crystal; symmetry; case; functional; result; measured
orthorhombic SnPbGe2 (tin lead germanide); Pmn21; -; DFT-PBEsol; electronic DOS in a window of about ±0.2 eV centered on the Fermi energy 0.121 states/eV per atom; -
hexagonal TaNbC2 (tantalum niobium carbide); P-6m2; -; DFT-PBE; "electronic DOS in a window of about ±0.2 eV centered on the Fermi energy 0.433 states/eV per atom; average Fermi velocity 6.096 10⁵ m/s"; -
rock-salt GaN; Fm-3m; +0.8% uniaxial strain along [111]; GFN1-xTB (tight binding); atomic volume 11.0 Å³ per atom; unstrained GaN (P63mc): volume = 11.52 Å³/atom (diffraction)
tetragonal PbSnSSe; P4/mmm; -; DFT (r2SCAN); "D_calc 6.707 g/cm^3; average nearest-neighbor distance ⟨d_NN⟩ 2.998 Å; lattice parameter a 4.239 Å; cell length c 6.019 Å; mean bond length between the Sn site and its 6 nearest neighbours 3.002 Å"; -